Computed values

Compound  Space group  Case  lab value  Method  Volume per atom [Å³/atom]
MgCu₂SiSeTe₃  Cm  -  -  DFT-PBEsol  25.7
3R delafossite YCuO₂  -  +1% uniaxial deformation along [112̄0]  -  optB88-vdW  15.6
Cd2Hg3Zn3Te8  P3m1  -  -  Stillinger-Weber (force field)  31.6
ScInS₃  P2₁/m  -0.75% uniaxial deformation along [010]  -  rVV10  24.9
CuAlSTe  Cc  (001) biaxial strain, ε = +3%  -  DFT-PBEsol  22.5
MgPb2SnS4  P2/m  -1.2% uniaxial strain along [100]  -  PET-OMat-S (machine-learned potential)  24.1
HgZnTe2  R3m  -  -  DFT-r2SCAN  32.0
Zr3Cu4Ge2  P-62m  -  -  DFT-r2SCAN  15.8
In₂NAs  R3m  -  -  DFT-r2SCAN  21.5
TiWGe₂Si₂  F222  -  -  DFT-r2SCAN  14.6
HfTeF₂  R3m  -  -  rev-vdW-DF2  16.3
Au2BrI  P-421m  -  -  HSE06+D3(BJ)  28.9
L12 ZrAl₃  Pm3̄m  -  ZrAl3 (I4/mmm): volume 17.34 Å³/atom (diffraction)  DFT-r2SCAN  17.0
Mo₃W₂Ru  P4/mmm  -  -  DFT-HSE06  15.3
Hf₂PbC  P6₃/mmc  (0001) biaxial strain, ε = -1.5%  -  DFT-HSE06  17.5
Mg₃STe₂  P3̄m1  -  -  DFT-r2SCAN  23.3
Mg₂SnSiP₄  I4̄  -  -  DFT (LDA)  22.2
Sc₂InN₃  I4/mmm  at 5 GPa  -  DFT-r2SCAN  11.6
Ta3NbAs4P4  P1  -  -  DFT-PBEsol  16.7
BaZn  R3̄m  -  -  MACE-MPA-0 (machine-learned potential)  40.7
alpha-quartz GeO2  P3121  -1.5% biaxial strain in the (0001) plane  unstrained GeO2 (P3121): volume 13.54 Å³/atom (298 K, diffraction)  r2SCAN+D3(BJ)  13.0
CoSi  P21/c  -  -  PET-OMAD-S (machine-learned potential)  10.6
Nb₂MoCo  P4/mmm  +3.6% uniaxial deformation along [001]  -  DFT-r2SCAN  16.0
KIrS₂  R3m  +1.5% uniaxial deformation along [0001]  -  DFT-r2SCAN  20.4
TaRuNiCu  Pmmm  -1.6% biaxial strain in the (001) plane  -  MS0  12.8
Zn₃In₂O₆  R3m  (0001) biaxial strain, ε = -1.5%  -  r2SCAN0  12.3
Be₄MgSe₄Te  Imm2  -  -  DFT-PBEsol  19.6
PbB2HfO6  R-3  -  -  r2SCAN+rVV10  12.0
Hf₃ZrSn₂  P4̄m2  -  -  r2SCAN+SOC  22.4
ZrMnCoGe  F4̄3m  (001) biaxial strain, ε = +3%  -  DFT (LDA)  13.4
HgPbSe₂  Pmc2₁  -  -  PET-OMat-S (machine-learned potential)  34.7
GaAl2PAs2  Immm  -  -  DFT-HSE06  17.7